Simulation summary

| Compound | Symmetry | Case | measured | Theory | Remark | Result |
|---|---|---|---|---|---|---|
| orthorhombic IrMoO5 | Amm2 | - | - | MS-B86bl | - | mean density of states in a window of roughly ±0.2 eV centred on E_F 0.249 states/eV per atom |
| rhombohedral Mn2NiMoO6 | R3 | P = 2 GPa | - | SevenNet-l3i5 (machine-learned potential) | - | cell volume per atom 11 Å^3/atom |
| tetragonal AuGaGeSe4 | I-4 | - | - | vdW-DF-C09 | - | ΔE_f -0.3 eV/atom |
| cubic Cs2RbAsF6 | Fm-3m | +2.4% (110) biaxial strain | - | DFT-r2SCAN | - | elastic strain energy 2.888 meV/atom; average in-plane stress (tensile positive) 1.066 GPa |
| hexagonal TaW3Se6Te2 | P-6m2 | - | - | HSE06+D3(BJ) | doubtful: it includes the strain energy of another functional's geometry | ΔE_f -0.5 eV/atom |
| tetragonal Ca2MoO5 | I4mm | - | - | GW (G0W0 from HSE06) | - | calculated E_g 5.3 eV |
| orthorhombic ZnSiO3 | Ibam | - | ZnSiO3 (C2/c): volume = 11.05 Å³/atom (diffraction) | DFT-r2SCAN | doubtful: a label or description may not fit the structure that was computed | cell volume per atom 14 Å^3/atom |
| rhombohedral LiLuS2 | R-3m | -4.5% (0001) biaxial strain, out-of-plane dimension fixed | - | TM | - | calculated E_g 1.4 eV |
| RuNiAu5Al | Pmm2 | - | - | DFT-r2SCAN | - | calculated density 15.45 g/cm³; mean nearest-neighbour (NN) spacing 2.729 angstrom; a 4.555 angstrom; cell length b 5.728 angstrom; unit cell dimension c 4.826 angstrom; average distance from the Au site to its 12 nearest neighbors 2.820 angstrom |
| cubic CaLa2O4 | Fd-3m | - | - | DFT (LDA) | - | calculated E_g 3.7 eV |
| cubic Xe | Im-3m | - | - | DFT (LDA) | - | cell volume per atom 51 Å^3/atom |
| rhombohedral La2SbSe | R-3m | - | - | DFT-r2SCAN | - | cell volume per atom 32 Å^3/atom |
| tetragonal Mn2Co4SiGe | P4/mmm | +1% (001) biaxial strain | - | DFT-r2SCAN | - | a 4.021 angstrom; unit cell dimension c 5.585 angstrom; calculated density 8.207 g/cm³; mean nearest-neighbour (NN) spacing 2.439 angstrom; d_min(Co–first shell) 2.430 angstrom; largest Co–ligand distance in the first coordination shell 2.857 angstrom |
| C14H24CoN2O15As4 | C2/c | on the lattice of C14H24CoN2O15P4 | - | DFT-HSE06 | doubtful: the run may have ended in a false, metastable or unconverged electronic or spin state | calculated E_g 3.4 eV |
| monoclinic Ti3Ga7 | C2/m | - | - | DFT-PBEsol | - | calculated density 6.908 g/cm³; mean nearest-neighbour (NN) spacing 2.673 angstrom; a 14.50 angstrom; cell length b 3.825 angstrom; unit cell dimension c 5.548 angstrom; β angle of the conventional unit cell 99.20 degrees |
| orthorhombic Fe5Co6Pb | Immm | - | - | DFT-HSE06 | - | calculated E_g 0.0 eV |